Calculated properties

Sn5Ge5Si2 (Cm) by PET-OMat-S (machine-learned potential) → V/N 28.1 Å³ per atom
In2ClI (Amm2, orthorhombic), [010] axis strained uniaxially by -1.5% by rev-vdW-DF2 → V/N 33.6 Å³ per atom
TiF2Br2 (Cmmm, orthorhombic), +1% isotropic strain within the (010) plane by LDA → V/N 23.2 Å³ per atom
hcp Sn (P63/mmc) by SevenNet-0 (machine-learned potential) → V/N 28.0 Å³ per atom [lab value: Sn (I41/amd): volume 27.05 Å³/atom (diffraction)]